formula; symmetry; system; measured; method; remark; result
InSbGeTe4; R3m; -1% biaxial strain in the (0001) plane; -; HSE; -; calculated band gap 0.38 eV
CuPtNiAl3; P4mm; -; -; GGA-PBEsol; without LO-TO splitting; highest zone-center phonon 370 cm-1
ordered W0.5Mo0.5Si; No. 99; -; -; r²SCAN; -; volume 14.0 Å³/atom
Cd5S2Se2Te; R3m; -; -; GGA-PBEsol; -; "shear modulus (Hill average) 15.21 GPa; Young's modulus (Hill average) 41.57 GPa; elastic constant C11 73.49 GPa; elastic constant C12 44.24 GPa; elastic constant C13 36.98 GPa; elastic constant C33 83.34 GPa"
Ga2BP3; Cmc21; -; -; GGA-PBEsol; -; static dielectric constant 12.3
MgBiO3; R-3; +2% biaxial strain in the (10-10) plane; -; BEEF-vdW; -; "energy relative to the unstrained cell 6.754 meV/atom; mean in-plane stress, positive in tension 3.973 GPa"
Sr4Te3; R-3m; at 0.5 GPa; -; GGA-PBEsol; -; lowest optical phonon at the zone centre (negative if imaginary) 39.53 cm⁻¹
NaTaAs2; I-42d; -; -; GGA-PBEsol; doubtful; static dielectric constant 20.6
AlFeCuMo; No. 99; -; -; SevenNet-0 (machine-learned potential); doubtful: it relaxed to a cell whose proportions differ from the given one's by over 8%; bulk modulus 189 GPa
Be3HgS3Se; No. 160; +2% strain along the [11-20] axis, no transverse cell relaxation; -; HSE; -; calculated smallest direct gap 2.255 eV
B2 AuMg; Pm-3m; -; volume 17.48 Å³/atom (diffraction); r²SCAN; -; volume 17.5 Å³/atom
GaZnAgSr; No. 8; -; -; DFT-LDA; -; density of states within about 0.4 eV of the Fermi level 0.490 states/eV per atom
tungsten dioxide (WO2); No. 225; -1% (001) biaxial strain; -; MS2; -; "density of states within about 0.2 eV of the Fermi level 1.397 states/eV per atom; mean Fermi velocity 1.920 10⁵ m/s"
CuInLa2; No. 225; -; -; MACE-MPA-0 (machine-learned potential); -; lowest optical phonon at the zone centre (negative if imaginary) 20.58 cm⁻¹
YSI; No. 166; -; -; PET-OMAD-S+D3(BJ) (machine-learned potential); -; volume 28.7 Å³/atom
ZrSSe; No. 11; -0.75% (100) biaxial strain; -; GW (G0W0 from PBE); -; calculated smallest direct gap 1.418 eV
Y6Sb3Te2Se; C2/m; -; -; TM; -; formation energy -1.43 eV/atom
WMoGe4; C2/m; -; -; r²SCAN+SOC; -; volume 15.1 Å³/atom
Ga3In3NPSb4; No. 25; -; -; r²SCAN; -; mean distance from Ga to its nearest neighbour 2.335 Å
Sr4N2HBr; R-3m; -; -; MS1; -; formation energy -1.02 eV/atom
VNbY2O8; No. 82; -; -; r²SCAN; -; volume 12.1 Å³/atom
AgNi4Sn; F-43m; on the lattice of AgCu4Sn; -; HSE; without LO-TO splitting; highest zone-center phonon 268 cm-1
FrOsF6; R-3; -; -; r²SCAN; -; formation energy -2.41 eV/atom
AgCd2Fe; No. 123; +3% (001) biaxial strain; -; MACE-MPA-0 (machine-learned potential); -; lowest optical phonon at the zone centre (negative if imaginary) 72.03 cm⁻¹